With WC, we obtain for orthorhombic FePtCu (space group Imm2) (magnetic ordering: UUD) an electronic density of states near the Fermi level (within about 0.4 eV) of 0.833 states/eV per atom, a spin polarisation of the electronic states near the Fermi level of -8.27 %, a maximum local spin moment of 2.936 Bohr magnetons and an energy difference E − E(ferromagnetic start) of 156.5 meV per Fe atom.
With r2SCAN meta-GGA, we obtain for Nb2AlGa (space group C2/c) an electronic density of states near the Fermi level (within about 0.4 eV) of 0.337 states/eV per atom and an energy relative to the P2/c ordering of 1.849 meV per atom.
Calculations on tetragonal pentaniobium trisilicide (space group I4/mcm) with r2SCAN meta-GGA yield an electronic density of states near the Fermi level (within about 0.4 eV) of 0.394 states/eV per atom.
With BLYP, we obtain for tetragonal Hf4NbFe5 (space group P4/mmm) (NM calculation) an electronic density of states near the Fermi level (within about 0.4 eV) of 0.838 states/eV per atom.
With DFT-LDA, we obtain for orthorhombic Mn3Sn2 (space group Pnma) (sheared by +5.4% between the [100] and [010] axes) an electronic density of states near the Fermi level (within about 0.4 eV) of 1.106 states/eV per atom, a spin polarisation of the electronic states near the Fermi level of 4.81 % and a maximum local spin moment of 2.255 Bohr magnetons. In the lab, unstrained Mn3Sn2 (Pnma) shows an ordered moment of 3 μB (powder, for Mn, neutron diffraction at low temperature).
Calculations on monoclinic Cu3AlGa2Te6 (space group Cm) (Cm-type order, 33% pairs of dissimilar atoms) with DFT (PBEsol) yield an electronic density of states near the Fermi level (within about 0.4 eV) of 0.285 states/eV per atom and an energy relative to the P31m ordering of 7.816 meV per atom.
Calculations on Ti5Co2 (space group C2/c) with HSE06 hybrid DFT (remark: doubtful: the average over energy may be far from the value at the Fermi level itself, and can even change the other way) yield an electronic density of states near the Fermi level (within about 0.4 eV) of 0.425 states/eV per atom.
Calculations on orthorhombic Ti5NbCo6 (space group Immm) with BLYP yield an electronic density of states near the Fermi level (within about 0.4 eV) of 1.016 states/eV per atom.
With r2SCAN meta-GGA, we obtain for monoclinic Pd6MnNiS8 (space group P2/m) an electronic density of states near the Fermi level (within about 0.4 eV) of 0.257 states/eV per atom, a spin polarisation of the electronic states near the Fermi level of 3.57 % and a maximum local spin moment of 3.987 Bohr magnetons.
Calculations on trigonal Pt3HfTeSe7 (space group P3m1) (pressure: 1 GPa) with r2SCAN meta-GGA yield an electronic density of states near the Fermi level (within about 0.4 eV) of 0.242 states/eV per atom.
Calculations on TiPtO4 (space group Imm2) with rev-vdW-DF2 yield an electronic density of states near the Fermi level (within about 0.4 eV) of 0.168 states/eV per atom.
With HSE06 hybrid DFT, we obtain for rhombohedral Sc8ZrC6 (space group R-3) (pressure: 1.5 GPa) an electronic density of states near the Fermi level (within about 0.4 eV) of 0.309 states/eV per atom.
Calculations on tetragonal NiAu2 (space group I4/mmm) with TM yield an electronic density of states near the Fermi level (within about 0.4 eV) of 1.151 states/eV per atom.
Calculations on WTi2IrO8 (space group Cmm2) (-0.75% uniaxial strain along [001]) with r2SCAN meta-GGA yield an electronic density of states near the Fermi level (within about 0.4 eV) of 0.202 states/eV per atom, a strain energy of 0.535 meV per atom and a stress along the uniaxial loading direction (positive for tension) of -1.976 GPa.
Calculations on monoclinic Au8InSn2 (space group C2/m) (-2.25% (001) biaxial strain, out-of-plane dimension fixed) with r2SCAN meta-GGA yield an electronic density of states near the Fermi level (within about 0.4 eV) of 0.297 states/eV per atom.
With r2SCAN meta-GGA, we obtain for orthorhombic ordered NbSn1.5Ge0.5 (space group Fdd2) (-1.2% uniaxial strain parallel to [001]) an electronic density of states near the Fermi level (within about 0.4 eV) of 0.484 states/eV per atom, a strain energy of 1.244 meV per atom and a stress along the uniaxial loading direction (positive for tension) of -1.735 GPa.
Calculations on Co2RuNiCu3 (space group Amm2) with r2SCAN meta-GGA yield an electronic density of states near the Fermi level (within about 0.4 eV) of 0.732 states/eV per atom, a spin polarisation of the electronic states near the Fermi level of -42.28 % and a maximum local spin moment of 1.992 Bohr magnetons.
Calculations on InB5P3As3 (space group Cm) (+1.5% shear strain between [100] and [010]) with GFN1-xTB (tight binding) (remark: doubtful: it relaxed to a cell whose proportions differ from the given one's by over 8%) yield an electronic density of states near the Fermi level (within about 0.4 eV) of 0.219 states/eV per atom, a strain energy of 0.662 meV per atom and a τ of 0.958 GPa.
Calculations on orthorhombic Hf3Pd4Si4 (space group Immm) with OFR2 yield an electronic density of states near the Fermi level (within about 0.4 eV) of 0.330 states/eV per atom.
With DFT (PBEsol), we obtain for orthorhombic Zr6TiV3Ag2 (space group Cmcm) (remark: not the ground state; doubtful: the run may have ended in a false, metastable or unconverged electronic or spin state) an electronic density of states near the Fermi level (within about 0.4 eV) of 1.337 states/eV per atom, a maximum local spin moment of 0.696 Bohr magnetons, an energy relative to the I4mm ordering of 4.826 meV per atom and a spin polarisation of the electronic states near the Fermi level of -0.78 %.
With optPBE-vdW, we obtain for rhombohedral Cs4AsI (space group R-3m) an electronic density of states near the Fermi level (within about 0.4 eV) of 0.661 states/eV per atom.
With DFT (PBEsol), we obtain for rhombohedral nickel titanium oxide (space group R32) (R32-type order, 12% pairs of dissimilar atoms) an electronic density of states near the Fermi level (within about 0.4 eV) of 0.372 states/eV per atom, a spin polarisation of the electronic states near the Fermi level of -10.44 %, a maximum local spin moment of 1.362 Bohr magnetons and a relative energy vs. the R32 ordering with 88% heteroatomic pairs of 52.06 meV per atom. When NiTiO3 (trigonal, R-3) is measured, the ordered moment is 2.2 μB (for Ni, 4.2 K).
With PBEsol+SOC, we obtain for tetragonal Fe5Pt4 (space group I4/mmm) (ferromagnetically ordered) an electronic density of states near the Fermi level (within about 0.4 eV) of 1.077 states/eV per atom, a maximum local spin moment of 2.718 Bohr magnetons and a magnitude of the largest atomic orbital magnetic moment of 0.077 Bohr magnetons.
Calculations on tetragonal CaCu4Sb2 (space group P4_2/mnm) with TPSS yield an electronic density of states near the Fermi level (within about 0.4 eV) of 0.274 states/eV per atom.
Calculations on rhombohedral Ti4Co8Sn3Si (space group R-3m) with r2SCAN meta-GGA yield an electronic density of states near the Fermi level (within about 0.4 eV) of 0.231 states/eV per atom and a maximum local spin moment of 1.235 Bohr magnetons.
Calculations on tetragonal Ba2Nb5O9 (space group P4/mmm) (+3% (001) biaxial strain) with r2SCAN+SOC yield an electronic density of states near the Fermi level (within about 0.4 eV) of 0.196 states/eV per atom, a strain energy of 29.86 meV per atom and an average in-plane normal stress (+ tensile, − compressive) of 11.16 GPa.
Calculations on triclinic Ni12AlAgCu2 (space group P-1) (+3% (010) biaxial strain, out-of-plane dimension fixed) with HSE06 hybrid DFT yield an electronic density of states near the Fermi level (within about 0.4 eV) of 0.237 states/eV per atom, a spin polarisation of the electronic states near the Fermi level of -3.16 % and a maximum local spin moment of 0.954 Bohr magnetons.
Calculations on trigonal V2Pt2Se5Te3 (space group P3m1) with DFT-LDA (remark: doubtful: the average over energy may be far from the value at the Fermi level itself, and can even change the other way) yield an electronic density of states near the Fermi level (within about 0.4 eV) of 0.626 states/eV per atom.
Calculations on VZnHgGa (space group Amm2) with r2SCAN+rVV10 yield an electronic density of states near the Fermi level (within about 0.4 eV) of 0.451 states/eV per atom.
Calculations on hexagonal Mg2Ni with r2SCAN meta-GGA yield an electronic density of states near the Fermi level (within about 0.4 eV) of 0.474 states/eV per atom.
With MS0, we obtain for Ti2W2CoAl7 (space group Imm2) an electronic density of states near the Fermi level (within about 0.4 eV) of 0.687 states/eV per atom.
Calculations on Mo2Pt2Se7Te (space group P3m1) with r2SCAN+rVV10 yield an electronic density of states near the Fermi level (within about 0.4 eV) of 0.482 states/eV per atom.